DFT results

NiPd (No. 221) by MEAM (force field) -> cell volume per atom 13.1 Å³/atom
V₄C₃N (No. 221) by GFN1-xTB (tight binding) -> shear modulus (VRH average) 112.4 GPa, Hill-averaged Young's modulus 285.8 GPa, C11 394.8 GPa, C12 114.9 GPa, C44 97.05 GPa
VNbO₄ (No. 51) by BLYP -> net magnetic moment μ 0.27 μ_B/atom
rock-salt PbTe (Fm-3m), +1.5% uniaxial strain along [111] by GFN1-xTB (tight binding) -> cell volume per atom 30.2 Å³/atom [observed: unstrained PbTe (Fm-3m): volume 33.90 Å³/atom (diffraction)]
MnFe₃ (No. 12), pressure: 2 GPa by r2SCAN -> net magnetic moment μ 2.81 μ_B/atom
gallium phosphide (No. 166), (101̄0) in-plane biaxial strain of -1.6% by PBE -> orientationally averaged effective hole mass (harmonic average) 0.218 m_0, total energy per atom referenced to zero strain 5.977 meV atom⁻¹, half-trace of the in-plane stress tensor (compression negative) -2.780 GPa [observed: unstrained GaP (F-43m): hole mass 0.6 m_e (weighted average)]
dicalcium nitride (No. 166) by PBEsol -> resistivity–mean free path product in the basal plane 22.04 10⁻¹⁶ Ω m², ρ0 × λ (∥ c) 247.6 10⁻¹⁶ Ω m²
B2 AuZn by PBE -> ρ_calc 13.48 g/cm³, mean nearest-neighbor separation 2.759 Å, unit-cell parameter a 3.186 Å, ⟨d⟩ from the Au site to its 8 NNs 2.759 Å [observed: a = 3.146 Å (B2 (CsCl type))]